Task: estimate the PBEsol result for TiNiGe in F-43m, no. 216 (keeping the TiNiSb lattice).
Answer: largest local spin magnetic moment μ_spin 0.000 μ_B

Task: estimate the PET-OMAD-S (machine-learned potential) result for Si2GeSn in Pmm2, no. 25.
Answer: average volume per atom 23.9 Å³/atom

Task: estimate the r²SCAN result for CuI in Cmcm.
Answer: average volume per atom 25.2 Å³/atom
Measurements on CuI (F-43m) find a volume of 27.74 Å³/atom (diffraction).

Q: What does PBEsol give for hexagonal rhenium diboride?
A: The bulk modulus B is 362 GPa.
In experiments on it, the bulk modulus is 360 GPa (hexagonal ReB2, synchrotron powder XRD in diamond anvil cell).